Simulation summary

| Compound | Symmetry | System | Method | Result | expt. |
|---|---|---|---|---|---|
| HfCo | Pnma | - | DFT-r2SCAN | mean atomic volume 15.5 Å^3/atom | HfCo (Pm-3m): volume = 15.84 Å³/atom (diffraction) |
| KSr2SbI2 | P-3m1 | - | DFT-r2SCAN | mass density 3.93 g cm⁻³; energy relative to competing phases 1 meV atom⁻¹; cohesive energy 3.21 eV atom⁻¹ | - |
| NbTeSe | P6_3mc | - | r2SCAN+D4 | mass density 6.58 g cm⁻³; energy relative to competing phases 7 meV atom⁻¹; density of states at the Fermi level 0.38 per eV per atom | - |
| NiBO3 | R-3 | compare: mixture | PBE against the same mixture | ΔE_PBE vs. competing-phase mixture 66 meV atom⁻¹ | - |
| CoO2 (cobalt dioxide) | Pna2_1 | - | r2SCAN+U | largest atomic magnetic moment 2.80 μ_B; μ_0M 0.00 T; energy advantage of parallel spin alignment over the best alternative arrangement -636 meV per magnetic atom | - |
| YOBr | P4/nmm | orbitals: Br O Y | r2SCAN+D4 | Y-d weight at the VBM (freestanding layer) 0.0 %; Br s-orbital character of the CBM in the freestanding monolayer 4 %; Br p contribution to the monolayer conduction band minimum 1 %; O s-orbital character of the CBM in the freestanding monolayer 0.0 %; O p contribution to the monolayer conduction band minimum 3 %; Y s-orbital character of the CBM in the freestanding monolayer 49 % | - |
| Rb2LiRhBr6 | Fm-3m | - | r2SCAN+rVV10 | formation energy -1.35 eV atom⁻¹ | - |
| MgIr5B4 | Immm | - | DFT-r2SCAN | mass density 14.13 g cm⁻³; cohesive energy 6.52 eV atom⁻¹; density of states at the Fermi level 0.17 per eV per atom | - |
| LaEu2P2 | P-3m1 | - | DFT-r2SCAN | largest atomic magnetic moment 6.83 μ_B; μ_0M 1.10 T; absolute spin polarisation at the Fermi level 99 %; energy advantage of parallel spin alignment over the best alternative arrangement 10 meV per magnetic atom | - |
| TiCoBe2Ge | I4/mmm | - | DFT-r2SCAN | elastic shear modulus 96 GPa; Young's modulus E 237 GPa | - |
| BaCd2I6 | P-3m1 | - | HSE06+D3 | computed band gap 3.21 eV | - |
| TiF2 | Amm2 | - | r2SCAN+U | mass density 4.09 g cm⁻³; energy relative to competing phases 206 meV atom⁻¹ | TiF2 (phase not stated): density = 3.79 g/cm³ (powder, 298 K) |